compound; symmetry; system; experiment; functional; remark; computed min. direct gap [eV]
K2Al2SO3; R-3m; -; -; DFT (r2SCAN); -; 3.428
ordered Zr₀.₅Ti₀.₅O₂; P2/c; -1% biaxial strain in the (010) plane; unstrained Zr0.5Ti0.5O2 (alloy, Pbcn): band gap 3.65 eV (diffuse reflectance at room temperature); BLYP; -; 2.819
HfSnGeSi3N8; Pm; at 6 GPa; -; HSE06@PBE; -; 3.332
tin carbide; P6₃mc; -2.4% uniaxial strain along [1-100]; -; GW (G₀W₀@PBEsol); -; 1.344
ZrTiS4; P21/m; -; -; DFT (PBE); -; 0.492
Pb2SnTiO6; P4/mmm; -; -; mBJ; -; 2.425
KBiCl4; -; sheet; -; HSEsol; -; 3.797
ordered Sc₀.₈Al₀.₂N; R3̄m; -; -; WC; doubtful: the gap is so narrow that the bands may be crossed or inverted; 1.230
Li₅SbO₅; C2/m; -1.5% uniaxial strain along [001]; -; DFT (PBE); -; 2.659
antimony pentoxide; P2₁/c; -1.6% biaxial strain in the (100) plane; -; hybrid DFT (HSE06); -; 2.049
TiSn3S4Se4; -; sheet; -; revPBE; doubtful: the gap is so narrow that the bands may be crossed or inverted; 0.660
wurtzite indium nitride; -; -; band gap 0.7 eV (300 K, direct); B3PW91; -; 0.961
Al2PAs; R3m; -; -; GW (G₀W₀@PBE); -; 2.964
lanthanum sulfide; Pnma; +1.5% biaxial strain in the (001) plane; unstrained La2S3 (γ, Th3P4-defect structure, I-43d): optical gap 2.8 eV; HSE03; -; 1.428
AlB₂N₃; Cm; +2.4% biaxial strain in the (001) plane, other dimensions held; -; DFT (LDA); -; 3.226
ordered Sc₀.₅Al₀.₅N; R3̄m; -; -; GW (G₀W₀@PBE); -; 3.856
cesium telluride; Fm3̄m; -; Cs2Te (Pnma): band gap 3.3 eV; GW (G₀W₀@PBE); -; 3.890
CaMg₂Bi₂; P3̄m1; -0.5% biaxial strain in the (0001) plane; -; DFT (PBEsol); -; 0.573
pyrite-type CdSe2; Pa-3; -; -; DFT (PBEsol); -; 0.746
Ga2SeS; P-6m2; -3.6% biaxial strain in the (0001) plane; -; rev-vdW-DF2; -; 1.833
ordered Sn₀.₅Si₀.₅C; P3m1; -; -; PBEsol0; -; 4.774
rock-salt yttrium nitride; Fm3̄m; -; smallest direct gap 1.45 eV (powder, optical absorption edge); GW (G₀W₀@PBEsol); -; 1.154
cubic tungsten trioxide; -; -1.5% uniaxial strain along [001]; unstrained WO3 (P21/c): smallest direct gap 3.5 eV (direct optical gap, photoelectrochemical); HSE06@PBE; -; 3.206
w-BN; P63mc; at 4 GPa; BN (hexagonal (layered), P63/mmc): smallest direct gap 6.42 eV (film, 300 K, photocurrent excitation spectroscopy); DFT (PBE); -; 8.357
monoclinic InGaO₃; C2/m; -; band gap 3.3 eV (β-Ga2O3 type, approximate); DFT (r2SCAN); -; 1.831
MgZn₂O₃; P3m1; -; MgZn2O3 (alloy, P63mc): band gap 3.99 eV (film, optical transmission); GW (G₀W₀@PBE); -; 2.939
Ga₂AlN₃; P3m1; +4.5% biaxial strain in the (0001) plane, other dimensions held; Ga2AlN3 (alloy, P63mc): band gap 4.09 eV (film, photoluminescence peak); HSE06@PBE; -; 2.848
ordered PbS₀.₅Se₀.₅; Pmmn; on the lattice of Sn2SSe; unstrained PbS0.5Se0.5 (alloy, Fm-3m): band gap 0.33 eV (300 K); B3PW91; -; 1.154
cubic perovskite calcium titanate; -; -; CaTiO3 (orthorhombic perovskite, Pnma): smallest direct gap 3.5 eV (Gamma-Gamma, approximate); hybrid DFT (HSE06); -; 3.821
Bi₂ScSbSe₂Te₄; -; two-dimensional (2D) nanosheet; -; GLLB-SC; -; 1.927
aluminum tantalate; Cmc2₁; -1.5% uniaxial strain along [001]; -; DFT (PBE); -; 3.319
InGa7Se7S; P3m1; -1% uniaxial strain along [11-20]; -; revPBE+D3(BJ); -; 0.887